r2SCAN meta-GGA gives MgAu2Ga (P63/mmc) a cell volume per atom of 18.1 A^3/atom. When it is measured, the volume is 17.91 Å³/atom (297 K, diffraction).
r2SCAN+D3(BJ) predicts that HgI (No. 139) (-3% biaxial strain in the (001) plane) has a cell volume per atom of 34.0 A^3/atom. As measured, unstrained HgI (I4/mmm) has a volume of 34.92 Å³/atom (150 K, diffraction).
r2SCAN meta-GGA gives Ir2Rh3Ag (No. 156) a cell volume per atom of 14.6 A^3/atom.
DFT (PBEsol) gives BaSe2S (No. 113) a cell volume per atom of 26.4 A^3/atom.
DFT (PBEsol) gives Cs2BaGe2Te4 (C2/m) a cell volume per atom of 38.0 A^3/atom.
HSE06 hybrid DFT predicts that CsKZn2Bi2 (No. 164) has a cell volume per atom of 36.5 A^3/atom.
r2SCAN meta-GGA predicts that Fe7Sn (No. 139) has a cell volume per atom of 12.7 A^3/atom.
MACE-MPA-0 (machine-learned potential) predicts that Nb2Mo2CN3 (No. 156) has a cell volume per atom of 10.7 A^3/atom.
PET-OMat-S (machine-learned potential) gives MoIrSi (No. 62) a cell volume per atom of 14.3 A^3/atom.
r2SCAN meta-GGA predicts that Ca2Cd4Zn3Ga (No. 115) has a cell volume per atom of 22.1 A^3/atom.
vdW-DF2 predicts that RhCo6Al (P-6m2) has a cell volume per atom of 12.3 A^3/atom.
r2SCAN meta-GGA predicts that FeCu3F7 (No. 65) has a cell volume per atom of 11.8 A^3/atom.